Calculated properties

According to PBE, Cs2PtC2 [P-3m1] has a volume per atom of 30.1 Å^3/atom. In the lab, it shows a volume of 28.71 Å³/atom (diffraction).
At the r2SCAN level, rutile TiO2 [P42/mnm] (+1.5% biaxial strain in the (100) plane) shows a volume per atom of 10.5 Å^3/atom. Experimentally, unstrained TiO2 (P42/mnm) has a volume of 10.39 Å³/atom (diffraction).
At the rigid-ion Morse (force field) level, BaSrSnTiO6 [Pmmm] (+0.5% uniaxial strain along [001]) shows a volume per atom of 13.1 Å^3/atom.
At the revPBE level, Sr3VO4 [Pm-3m] shows a volume per atom of 16.2 Å^3/atom.
At the PBE+D3(BJ) level, HgGeF6 [P4/mmm] shows a volume per atom of 19.2 Å^3/atom.
At the EAM (force field) level, FeCo6Pt [P4/mmm] (+0.75% biaxial strain in the (110) plane) shows a volume per atom of 11.6 Å^3/atom.
At the MACE-MPA-0 (machine-learned potential) level, t-hafnium dioxide (biaxially strained by -1.2% in the (001) plane) shows a volume per atom of 11.0 Å^3/atom. Experimentally, unstrained HfO2 (P21/c) has a volume of 11.53 Å³/atom (diffraction).
At the PET-OMat-S (machine-learned potential) level, Si8Ge3C3Sn2 [P3m1] shows a volume per atom of 18.7 Å^3/atom.
According to r2SCAN, Na3SbSeS3 [R3m] has a volume per atom of 24.0 Å^3/atom.
At the MACE-MPA-0 (machine-learned potential) level, Fe2HF [P-4m2] (at a pressure of 6 GPa) (remark: doubtful: it relaxed to a cell whose proportions differ from the given one's by over 8%) shows a volume per atom of 12.0 Å^3/atom.
At the SevenNet-l3i5 (machine-learned potential) level, titanium orthosilicate (TiSiO4) [Pmma] shows a volume per atom of 20.9 Å^3/atom.
At the PBE level, V12AlSn3 [Pmmm] (at a pressure of 10 GPa) shows a volume per atom of 14.1 Å^3/atom.
According to PBEsol+D3, Zn4TeSe3 [P-43m] has a volume per atom of 23.6 Å^3/atom.
According to PBE+D3(BJ), BP [R-3m] has a volume per atom of 11.5 Å^3/atom. As measured, BP (F-43m) has a volume of 11.77 Å³/atom (diffraction).
At the PET-OMat-S (machine-learned potential) level, ZrNbN2 [P4/mmm] (biaxially strained by -4.5% in the (001) plane) shows a volume per atom of 10.8 Å^3/atom.
At the rev-vdW-DF2 level, SnPd4Te5Se5 [P3m1] (-1.5% uniaxial strain along [1-100]) shows a volume per atom of 23.2 Å^3/atom.
According to PBEsol, IrCo2 [P-3m1] (-0.8% biaxial strain in the (0001) plane) has a volume per atom of 11.8 Å^3/atom.
According to PBEsol, BaTaO3 [Pm-3m] has a volume per atom of 13.5 Å^3/atom.
At the r2SCAN level, PtPb2 [I4/mcm] shows a volume per atom of 23.8 Å^3/atom.
At the PBE level, indium metal (In) [I4/mmm] (biaxially strained by +3.6% in the (001) plane) shows a volume per atom of 27.8 Å^3/atom. When unstrained In (I4/mmm) is measured, the volume is 26.14 Å³/atom (diffraction).
At the PBEsol level, AlMoN2 [P-3m1] shows a volume per atom of 9.1 Å^3/atom.
According to PBE, Li4Cl3Br [R-3m] (at a pressure of 4 GPa) has a volume per atom of 16.3 Å^3/atom.
According to PBE, CeY [R-3m] has a volume per atom of 30.9 Å^3/atom.
At the PET-OMAD-S+D3(BJ) (machine-learned potential) level, wurtzite indium(III) phosphide shows a volume per atom of 24.7 Å^3/atom. As measured, InP (F-43m) has a volume of 25.41 Å³/atom (diffraction).
According to PBE, Co2Ag3 [R-3m] has a volume per atom of 15.2 Å^3/atom.
According to PBE, rock-salt ZrN [Fm-3m] (-2.4% uniaxial strain along [001]) has a volume per atom of 11.9 Å^3/atom. Experimentally, unstrained ZrN (Fm-3m) has a volume of 11.99 Å³/atom (diffraction).
According to PBEsol, Sr2CuSbO6 [Fm-3m] has a volume per atom of 12.2 Å^3/atom.
According to PBEsol, hexagonal ZrP [P63/mmc] has a volume per atom of 18.1 Å^3/atom. Measurements on ZrP (Fm-3m) find a volume of 18.30 Å³/atom (diffraction).
According to PBE+U, Sr2EuIn7 [Cmcm] has a volume per atom of 30.2 Å^3/atom.
According to PET-OMAD-S (machine-learned potential), ScGa2Al2N5 [R3m] (at 2.5 GPa) has a volume per atom of 11.4 Å^3/atom.
At the LDA level, hcp lanthanum metal (biaxially strained by -0.8% in the (0001) plane) shows a volume per atom of 32.2 Å^3/atom. As measured, unstrained La (Fm-3m) has a volume of 37.30 Å³/atom (diffraction).
At the PET-OMat-S (machine-learned potential) level, delafossite silver aluminum oxide [R-3m] (-1.2% uniaxial strain parallel to [0001]) shows a volume per atom of 11.3 Å^3/atom. When unstrained AgAlO2 (P63/mmc) is measured, the volume is 11.09 Å³/atom (diffraction).